Calculated properties

Task: estimate the PET-OMat-S (machine-learned potential) result for rhombohedral intermetallic Mn$_2$Fe$_3$Ni$_3$ (space group R$\bar{3}$m).
Answer: V/N 10.6 Å3/atom

Q: What does DFT-PBEsol give for rhombohedral In$_5$N$_3$Sb$_2$ (space group R3m)?
A: The V/N is 20.8 Å3/atom.

Q: What does DFT-r2SCAN give for rhombohedral intermetallic TiNb$_2$Pt$_4$Al (space group R$\bar{3}$m)?
A: The V/N is 16.0 Å3/atom.

Task: estimate the EAM (force field) result for orthorhombic intermetallic Ta$_3$Pd (space group Cmmm) (remark: doubtful: it relaxed to a cell whose proportions differ from the given one's by over 8%).
Answer: V/N 17.6 Å3/atom

Task: estimate the DFT-r2SCAN result for monoclinic barium tin oxide BaSn$_2$O$_3$ (space group C2/c) (external pressure of 2 GPa).
Answer: V/N 20.0 Å3/atom

Q: What does SCAN+rVV10 give for orthorhombic intermetallic AgScInAl (space group Pmmm) (+0.75% [010] uniaxial strain)?
A: The V/N is 19.0 Å3/atom.

Q: What does DFT-r2SCAN give for orthorhombic barium magnesium oxide BaMg$_3$O$_4$ (space group Cmmm)?
A: The V/N is 12.3 Å3/atom.

Task: estimate the MACE-MPA-0 (machine-learned potential) result for monoclinic lanthanum manganese oxide LaMnO$_3$ (space group C2/m) (remark: not the ground state).
Answer: V/N 12.6 Å3/atom
Experiment gives LaMnO3 (Pnma) a volume of 12.24 Å³/atom (diffraction).

Task: estimate the SCAN+rVV10 result for monoclinic magnesium mercury sulfide MgHg$_2$S$_3$ (space group Cm) (Cm-type ordering).
Answer: V/N 24.4 Å3/atom

Task: estimate the DFT-r2SCAN result for cubic intermetallic CuInSn (space group F$\bar{4}$3m) (+1% [100] uniaxial strain).
Answer: V/N 21.4 Å3/atom

Q: What does DFT-PBEsol give for tetragonal lead tin titanium oxide Pb$_2$SnTi$_3$O$_9$ (space group P4/mmm) (external pressure of 6 GPa)?
A: The V/N is 11.7 Å3/atom.

Q: What does DFT-HSE06 give for Cu2InAlS2Se2 (space group P1)?
A: The V/N is 21.6 Å3/atom.

Task: estimate the DFT-HSE06 result for monoclinic Au$_2$CdS$_3$SiTe (space group Cm).
Answer: V/N 24.3 Å3/atom

Q: What does DFT-PBEsol give for orthorhombic AlAsGaP (space group Pmm2)?
A: The V/N is 21.5 Å3/atom.

Q: What does DFT-r2SCAN give for triclinic CuInSe$_3$SnTe (space group P1) (-2.4% [010] uniaxial strain)?
A: The V/N is 28.2 Å3/atom.

Task: estimate the DFT-PBEsol result for NaRhS2 (space group R3m).
Answer: V/N 17.7 Å3/atom

Q: What does r2SCAN+rVV10 give for orthorhombic C$_{10}$H$_4$F$_2$O$_2$Te (space group Pnma)?
A: The V/N is 11.9 Å3/atom.

Q: What does DFT-r2SCAN give for monoclinic AlAsLaP (space group Cm)?
A: The V/N is 26.2 Å3/atom.

Q: What does DFT-r2SCAN give for tetragonal iron cadmium silicide Fe$_2$CdSi (space group P4/mmm) (remark: doubtful: it relaxed to a cell whose proportions differ from the given one's by over 8%)?
A: The V/N is 13.5 Å3/atom.

Task: estimate the MS-B86bl result for cubic Np (space group Im$\bar{3}$m).
Answer: V/N 16.6 Å3/atom
In experiments on Np (Pnma), the volume is 19.22 Å³/atom (diffraction).

Q: What does PET-OMAD-S (machine-learned potential) give for TiTaRe2Mo2 (space group Imm2)?
A: The V/N is 16.2 Å3/atom.

Task: estimate the EAM (force field) result for orthorhombic intermetallic Fe$_2$Co$_2$Ni$_3$ (space group Cmmm).
Answer: V/N 11.3 Å3/atom

Q: What does vdW-DF3-opt2 give for hexagonal HfN$_2$SiZr$_4$ (space group P$\bar{6}$m2)?
A: The V/N is 16.4 Å3/atom.

Q: What does N12 give for tetragonal calcium zirconium oxide Ca$_4$Zr$_3$O$_{10}$ (space group I4/mmm)?
A: The V/N is 13.8 Å3/atom.

Q: What does DFT-HSE06 give for WRuCoAl (space group Pmmm)?
A: The V/N is 13.6 Å3/atom.

Task: estimate the PET-MAD-S 1.6 (machine-learned potential) result for tetragonal intermetallic TaW$_2$Mo$_{13}$ (space group P4/mmm).
Answer: V/N 15.9 Å3/atom

Task: estimate the DFT-r2SCAN result for Co6Fe3Al2In (space group Immm).
Answer: V/N 11.9 Å3/atom

Q: What does PET-OMat-S (machine-learned potential) give for hexagonal hafnium zirconium lead arsenide HfZr$_3$Pb$_2$As$_2$ (space group P$\bar{6}$m2)?
A: The V/N is 22.9 Å3/atom.

Task: estimate the DFT-r2SCAN result for KHF2 (space group P63/mmc).
Answer: V/N 17.0 Å3/atom
Experiment gives KHF2 (I4/mcm) a volume of 13.68 Å³/atom (diffraction).

Task: estimate the PET-MAD-S 1.6 (machine-learned potential) result for trigonal hafnium titanium bismuth arsenide Hf$_3$TiBi$_2$As$_2$ (space group P3m1).
Answer: V/N 21.7 Å3/atom

Task: estimate the SevenNet-0 (machine-learned potential) result for rhombohedral B$_2$GaLuO$_6$ (space group R$\bar{3}$).
Answer: V/N 10.1 Å3/atom

Task: estimate the PET-OMat-S (machine-learned potential) result for tetragonal barium lanthanum titanium nitride BaLaTi$_2$N$_5$ (space group P4/mmm) (+0.5% [001] uniaxial strain).
Answer: V/N 14.5 Å3/atom